Calculated properties

With PBEsol, we obtain for CaLa2AuAl3Ge2 (Amm2) a minimum optical phonon frequency ω_min at the Γ point (imaginary modes negative) of 66.97 1/cm, an electron-phonon coupling parameter of 0.527 and an electron mean free path at room temperature of 3.792 nm.
Calculations on ScInAl2N4 (P-4m2) ((100) biaxial strain, ε = +1.2%) with LDA yield a calculated E_g of 1.71 eV.
Calculations on GaAlPN (Pmm2) with HSE06 (remark: doubtful: it includes the strain energy of another functional's geometry) yield an enthalpy of formation of -0.56 eV/atom.
With PBEsol, we obtain for EuAg5 (F-43m) a spin polarisation in the vicinity of the Fermi level of 57.86 % and a largest single-site spin moment (m_max) of 6.816 μ_B.
Calculations on TiSe2 (Fd-3m) (keeping the TiS2 lattice) with r²SCAN yield an average nearest-neighbor distance of 2.505 Å and a ⟨d⟩ from the Se site to its 3 NNs of 2.505 Å.
Calculations on AlPt2Ga (I4/mmm) with PET-OMat-S (machine-learned potential) yield an enthalpy of formation of -0.70 eV/atom.
With LDA, we obtain for SrCa2O3 (P-3m1) a Debye temperature from elastic wave velocities of 580.4 K.
With r2SCANh, we obtain for ScPS2 (Cm) a calculated E_g of 1.77 eV.
With PET-OMat-S (machine-learned potential), we obtain for SnSi3O8 (Pmmm) a volume per atom of 9.2 Å^3/atom.
Calculations on BaMn2BiAs (I4mm) with v2-sregTM (remark: not the ground state) yield a calculated E_g of 0.00 eV.
With PET-OMat-S (machine-learned potential), we obtain for Au5InSb (P4/mmm) a volume per atom of 20.9 Å^3/atom.
Calculations on LuSF (P4/nmm) with HSE06 yield a volume per atom of 15.5 Å^3/atom. Experimentally, LuSF (R-3m) has a volume of 18.72 Å³/atom (diffraction).
Calculations on Au2In2TeSe3 (P1) with LDA yield a calculated E_g of 0.97 eV.
Calculations on Pd2NiGe4 (R-3m) with PBEsol yield a C33 of 232.8 GPa, a C44 of 47.08 GPa, an isotropic Poisson ratio (VRH) of 0.371, a longitudinal acoustic velocity (polycrystalline average) of 4.648 km s⁻¹, a S-wave velocity of the polycrystalline material of 2.102 km s⁻¹ and a Debye temperature from elastic wave velocities of 279.0 K.
With PBEsol, we obtain for GeSi7C8 (R3m) a minimum optical phonon frequency ω_min at the Γ point (imaginary modes negative) of 97.03 1/cm, a directionally averaged lattice thermal conductivity κ_L at room temperature of 217.2 W/(m K), a basal-plane (⊥ c) lattice thermal conductivity at room temperature of 272.2 W/(m K), a phonon thermal conductivity along the c-axis at room temperature of 107.1 W/(m K) and an average lattice thermal conductivity of the isotopically pure crystal at room temperature of 270.5 W/(m K).
With HSE06, we obtain for Sc2HfN3 (P-3m1) (remark: doubtful: it includes the strain energy of another functional's geometry) an enthalpy of formation of -2.04 eV/atom.